Calculated properties

According to HISS, BaCeN2 (space group P63/mmc) has a calculated widest DOS gap near the Fermi level E_F of 1.848 eV and a calculated energy gap between occupied and unoccupied states of 1.848 eV.
According to HSE, InGa5AlAs7 (space group R3m) has a calculated widest DOS gap near the Fermi level E_F of 1.044 eV and a calculated energy gap between occupied and unoccupied states of 1.044 eV.
At the HISS level, Na2In2SiS6 (space group Cc) shows a calculated widest DOS gap near the Fermi level E_F of 4.011 eV and a calculated energy gap between occupied and unoccupied states of 4.011 eV. Experiment gives it a band gap of 3.27 eV (monoclinic).
According to DD-r²SCANH, LaAgCdP2 (space group P3m1) has a calculated widest DOS gap near the Fermi level E_F of 1.329 eV and a calculated energy gap between occupied and unoccupied states of 1.329 eV.
At the mBEEF level, a Ge-on-Ga substitution (site 2 of 2) in InGa2Al3Sb6 (space group Cm) (1 out of 6) shows a calculated widest DOS gap near the Fermi level E_F of 0.325 eV and a calculated energy gap between occupied and unoccupied states of 0.000 eV.
At the HSE level, an Au-on-Ag substitution in MgAg2SiSSe3 (space group Cm) (1 out of 8) shows a calculated widest DOS gap near the Fermi level E_F of 1.912 eV and a calculated energy gap between occupied and unoccupied states of 1.912 eV.
At the GGA-PBEsol level, a neutral Se vacancy in KAu2PSe4 (space group I222) (32-atom cell) shows a calculated widest DOS gap near the Fermi level E_F of 0.755 eV and a calculated energy gap between occupied and unoccupied states of 0.755 eV.
According to SG4, La3YO6 (space group R-3) has a calculated widest DOS gap near the Fermi level E_F of 3.816 eV and a calculated energy gap between occupied and unoccupied states of 3.816 eV.
According to DD-r²SCANH, Ga2Al5P7 (space group R3m) has a calculated widest DOS gap near the Fermi level E_F of 2.400 eV and a calculated energy gap between occupied and unoccupied states of 2.400 eV.
According to GGA-PBEsol, a Pb-on-In substitution in MgInAlTe4 (space group I-4) (1 out of 5) has a calculated widest DOS gap near the Fermi level E_F of 1.050 eV and a calculated energy gap between occupied and unoccupied states of 0.000 eV.
At the DSH level, tetragonal LaVO4 (space group I41/amd) shows a calculated widest DOS gap near the Fermi level E_F of 6.139 eV and a calculated energy gap between occupied and unoccupied states of 6.139 eV. When LaVO4 (P21/c) is measured, the optical gap is 3.4 eV (roughly, from a Tauc plot that assumes an indirect gap, at room temperature, by diffuse reflectance, on a polycrystal).
According to HSE, CaLa2ZrO6 (space group R3) has a calculated widest DOS gap near the Fermi level E_F of 6.033 eV and a calculated energy gap between occupied and unoccupied states of 6.033 eV.
At the HSE level, an Au-on-Mg substitution in Mg2V2O7 (space group C2/c) (1 out of 8) (remark: doubtful) shows a calculated widest DOS gap near the Fermi level E_F of 1.996 eV.
At the MS-B86bl level, a neutral S-on-Mg antisite in Mg2CrCo3S8 (space group R-3m) (simulation box of 28 atoms) (remark: not the ground state; doubtful: the moment doesn't fit the electron count, so bands are partly filled on this k-mesh) shows a calculated widest DOS gap near the Fermi level E_F of 0.572 eV and a calculated energy gap between occupied and unoccupied states of 0.000 eV.
At the GGA-PBEsol level, neutral Cu in an interstitial position in CsKMg2Sb2 (space group P4mm) (simulation box of 24 atoms) shows a calculated widest DOS gap near the Fermi level E_F of 0.824 eV and a calculated energy gap between occupied and unoccupied states of 0.000 eV.
According to WC, a neutral Se vacancy defect (site 4 of 6) in BaB2SiSe6 (space group P1) (simulation box of 30 atoms) has a calculated widest DOS gap near the Fermi level E_F of 2.073 eV and a calculated energy gap between occupied and unoccupied states of 2.073 eV.
According to r²SCAN+D3(BJ), a neutral Ga-on-P antisite (site 3 of 8) in Ga3AlP4 (space group P3m1) (48-atom cell) (remark: doubtful) has a calculated widest DOS gap near the Fermi level E_F of 0.774 eV.
At the r²SCAN level, N substituting for O in a sheet of Sr2ZnO2I2 (1 in 8) (remark: doubtful: the moment doesn't fit the electron count, so bands are partly filled on this k-mesh) shows a calculated widest DOS gap near the Fermi level E_F of 1.927 eV and a calculated energy gap between occupied and unoccupied states of 0.000 eV.
According to HSE06+D3(BJ), Hf substituting for Sn in ZrSnS2Se2 (space group P-3m1) (1 in 4) has a calculated widest DOS gap near the Fermi level E_F of 0.362 eV and a calculated energy gap between occupied and unoccupied states of 0.362 eV.
According to HSE, a P-on-Se substitution in MgTl2SiSe4 (space group I-42m) (1 out of 16) has a calculated widest DOS gap near the Fermi level E_F of 0.941 eV and a calculated energy gap between occupied and unoccupied states of 0.000 eV.
At the HSE level, a Pb-on-Bi substitution in Cs2InBiI6 (space group R-3) (1 out of 4) shows a calculated widest DOS gap near the Fermi level E_F of 0.834 eV and a calculated energy gap between occupied and unoccupied states of 0.000 eV.
According to HSE, a Te-on-Si substitution in Zn2SiO4 phase II (1 out of 4) has a calculated widest DOS gap near the Fermi level E_F of 3.707 eV and a calculated energy gap between occupied and unoccupied states of 3.707 eV. When undoped Zn2SiO4 (willemite, R-3) is measured, the band gap is 5.4 eV.
According to GW (G₀W₀@r²SCAN), a Cl-on-Br substitution in C2NH8Br (space group P21/m) (1 out of 4) has a calculated widest DOS gap near the Fermi level E_F of 7.899 eV and a calculated energy gap between occupied and unoccupied states of 7.899 eV.
At the HSE level, a neutral N vacancy defect (site 1 of 7) in Ga6AlN7 (space group Cm) (simulation box of 28 atoms) shows a calculated widest DOS gap near the Fermi level E_F of 2.581 eV and a calculated energy gap between occupied and unoccupied states of 0.000 eV.
According to GGA-PBEsol, a neutral O vacancy defect (next to 1 Ge and 2 Ti) in TiGeO4 (space group P21212) (simulation box of 24 atoms) has a calculated widest DOS gap near the Fermi level E_F of 1.287 eV and a calculated energy gap between occupied and unoccupied states of 1.287 eV.
According to HSE, neutral H in an interstitial position in AsP3 (space group R3) (simulation box of 36 atoms) has a calculated widest DOS gap near the Fermi level E_F of 1.466 eV and a calculated energy gap between occupied and unoccupied states of 0.000 eV.
At the r²SCAN+D3(BJ)-ATM level, Mg2Cd2Se3Te (space group R3m) shows a calculated widest DOS gap near the Fermi level E_F of 1.056 eV and a calculated energy gap between occupied and unoccupied states of 1.056 eV.
According to DFT-LDA, In2GaAl2As5 (space group I-4m2) has a calculated widest DOS gap near the Fermi level E_F of 0.346 eV and a calculated energy gap between occupied and unoccupied states of 0.346 eV.
At the HSE level, a Si-on-Al substitution (next to 1 As and 3 P) in In2Al2P3As (space group P3m1) (1 out of 8) (remark: doubtful) shows a calculated widest DOS gap near the Fermi level E_F of 0.670 eV, a net spin magnetization integrated over the cell of 0.500 Bohr magnetons and a largest local spin magnetic moment μ_spin of 0.075 Bohr magnetons.
According to GGA-PBEsol, a neutral Pb vacancy defect (site 2 of 6) in Pb6SnS3Se4 (space group P1) (simulation box of 28 atoms) has a calculated widest DOS gap near the Fermi level E_F of 0.340 eV and a calculated energy gap between occupied and unoccupied states of 0.340 eV.
At the r²SCAN+rVV10 level, Ga3B4P7 (space group I-4m2) shows a calculated widest DOS gap near the Fermi level E_F of 0.596 eV and a calculated energy gap between occupied and unoccupied states of 0.596 eV.
According to DD-r²SCANH, a neutral S vacancy defect (site 7 of 7) in MgZn7S7Se (space group P3m1) (simulation box of 48 atoms) has a calculated widest DOS gap near the Fermi level E_F of 3.100 eV and a calculated energy gap between occupied and unoccupied states of 3.100 eV.